DFT results

We ran r²SCAN on interstitial cobalt (Coᵢ) in rhombohedral CaGdO₂ in R3̄m (remark: with one O atom pushed out of its site, with the framework broken) and found that its binding energy of one added Co atom is -3.95 eV. When brownmillerite Sr2In2O5 in Ima2 is calculated with r²SCAN+rVV10, the density is 5.79 g/cm³, the energy above competing phases is 61 meV/atom and the cohesive energy is 5.00 eV/atom. We ran r²SCAN+rVV10 on Ca4HfN4 in P-1 and found that its net moment is 0.00 μB/atom. We ran r²SCAN+rVV10 on triclinic Bi₂₄RhSb₇S₄₈ in P1 and found that its shear modulus is 9 GPa and its Young's modulus is 25 GPa. We ran r²SCAN on orthorhombic CaPtZn₂ in Pnma and found that its volume is 19.0 Å³/atom. When trigonal Mg₇HgZn₄O₁₂ in P3m1 is calculated with r²SCANh, the net moment is 0.00 μB/atom. We ran r²SCAN on hcp Cd (spin-unpolarized) and found that its energy of formation is -0.01 eV/atom. In the lab, Cd (α) shows a formation enthalpy of -0.14 kcal/mol, or -0.00607 eV/atom. When delafossite KCeS₂ is calculated with r²SCAN, the energy of formation is -2.16 eV/atom. When the (001) surface of ScTaC in Pmmn is calculated with r²SCAN, the adsorption energy of F by r2SCAN is -3.198 eV. When orthorhombic LuCuO₃(100) surface in Pnma is calculated with r²SCAN+U, the surface energy is 1.21 J/m2. When tetragonal SiS2 in I-42d is calculated with RPA on RPBE's orbitals, for r²SCAN's lowest face, the surface energy by the RPA is 0.74 J/m². We ran HSE06 on Ba3Sc2O5F2 in I4/mmm and found that its calculated least direct gap is 5.71 eV and its calculated band gap with spin-orbit coupling is 5.48 eV. We ran r²SCAN on NbPd15Se32 in P1 and found that its density is 6.96 g/cm³, its energy above competing phases is 57 meV/atom, its cohesive energy is 3.42 eV/atom and its states at Fermi level is 0.20 per eV per atom. We ran r²SCAN on tetragonal MnPd₄(121) surface in I4/m (remark: on (121), S next to Mn and Pd, H to Pd, at a higher saddle than the lowest, with the bond at 1.68 Å) and found that its transition-state energy for splitting H2S in r2SCAN is -0.516 eV. We ran r²SCAN on orthorhombic GdTiO₃(121) surface in Pnma and found that its surface energy is 1.36 J/m2. We ran r²SCAN on monoclinic Tb₂Ir₂Hg(111̄) surface in C2/c and found that its surface energy is 1.31 J/m2. We ran r²SCAN on orthorhombic SrPd₅Sn₃ in Pnma and found that its net moment is 0.00 μB/atom. We ran r²SCAN, harmonic on cubic AcNi₂ in Fd3̄m and found that its lowest optical phonon at Γ (negative if imaginary) by r2SCAN is 86 cm⁻¹, its highest phonon at Γ without the LO shift by r2SCAN is 160 cm⁻¹, its lowest phonon among the waves that double the cell (negative if imaginary) by r2SCAN is 29 cm⁻¹, its most imaginary phonon (negative, or 0 if there is none) by r2SCAN is 0 cm⁻¹, its top of the phonon spectrum by r2SCAN is 160 cm⁻¹ and its mean phonon frequency by r2SCAN is 116 cm⁻¹. We ran r²SCAN+rVV10 on Bi3Sb in R3m and found that its bulk modulus is 36 GPa. When triclinic Ca₇CrV₈O₁₆ in P1 is calculated with HSE06, the energy of formation is -2.65 eV/atom. We ran r²SCAN on hexagonal Ba₂Zn₆Ge₃(314̄0) surface in P6̄2m (remark: perhaps lowered by a distortion) and found that its surface energy is 0.70 J/m2. When rhombohedral Pt₃Se₄ in R3̄m is calculated with r²SCAN+rVV10, the density is 10.70 g/cm³, the energy above competing phases is 24 meV/atom, the cohesive energy is 4.55 eV/atom and the states at Fermi level is 0.31 per eV per atom. When rhombohedral Sr₃Nb₂O₈ in R3̄m is calculated with a fit to the RPA's screening (on r²SCAN's bands), the inverse range of the screening is 1.38 Å⁻¹. When monoclinic K₃AlSe₃ in P2₁/c is calculated with r²SCAN, the net moment is 0.00 μB/atom. We ran RPBE on tetragonal HfNi₄P₂ in P4₂/mnm (remark: +0.20 eV on another face) and found that its adsorption energy of CH3 by RPBE is 0.55 eV. When rutile ZnF₂ in P4₂/mnm is calculated with r²SCAN, the volume is 11.5 Å³/atom. Measurements on it find a volume of 11.55 Å³/atom (diffraction). We ran HSE06 on Pb3V2O8 in P21/c and found that its calculated band gap is 4.16 eV. We ran r²SCAN+U on tetragonal PtVO₄ in I4₁md and found that its energy of formation is -1.63 eV/atom. When orthorhombic K₂CdTe₂(110) surface in Ibam is calculated with r²SCAN+rVV10, the surface energy is 0.29 J/m2. We ran HSE06 on CaBi2Te4 in R-3m and found that its calculated band gap is 1.25 eV. We ran r²SCAN+rVV10 on a neutral Mg vacancy in Mg2HgSe3 in Cc (Mg-rich) and found that its defect formation energy is 4.88 eV. When cubic WPt in Fd3̄m is calculated with r²SCAN, the energy of formation is 0.05 eV/atom.